Simulation summary

## Ni2ZrSn (No. 225)
DFT (r2SCAN) results
mean atomic volume: 15.4 Å³/atom
lab value: volume 15.38 Å³/atom (diffraction)

## ScSbO4 (No. 14)
hybrid DFT (HSE06) results
mean atomic volume: 11.5 Å³/atom

## Ba4DyO(BO3)3 (No. 8)
r²SCAN+rVV10 results
mean atomic volume: 15.8 Å³/atom

## Sr4Sn4O11 (No. 1)
DFT (r2SCAN) results
mean atomic volume: 14.2 Å³/atom

## YGe3 (No. 63)
DFT (r2SCAN) results
mean atomic volume: 20.7 Å³/atom

## Pd4Cu3Ga2 (No. 164)
DFT (r2SCAN) results
mean atomic volume: 13.5 Å³/atom

## CsGaS2-mC16 (No. 15)
DFT (r2SCAN) results
mean atomic volume: 31.6 Å³/atom
lab value: volume 30.83 Å³/atom (diffraction)

## Co2VGa (No. 225)
DFT (r2SCAN) results
mean atomic volume: 11.7 Å³/atom
lab value: volume 12.08 Å³/atom (diffraction)

## LiYbO2 (No. 141)
DFT (r2SCAN) results
mean atomic volume: 12.0 Å³/atom

## Au5Sn2 (No. 15)
DFT (r2SCAN) results
mean atomic volume: 20.7 Å³/atom

## Mg3AuAl3Ge2 (No. 189)
DFT (r2SCAN) results
mean atomic volume: 17.9 Å³/atom

## wurtzstannite Cu2ZnGeS4
hybrid DFT (HSE06) results
mean atomic volume: 18.9 Å³/atom

## SrCoRuO5 (No. 14)
DFT (r2SCAN) results
mean atomic volume: 12.2 Å³/atom

## WAlSi (No. 153)
DFT (LDA) results
mean atomic volume: 13.8 Å³/atom

## CaGa2P2 (No. 194)
DFT (r2SCAN) results
mean atomic volume: 20.9 Å³/atom

## Cu2CdSiSe4 (No. 121)
DFT (r2SCAN) results
mean atomic volume: 22.4 Å³/atom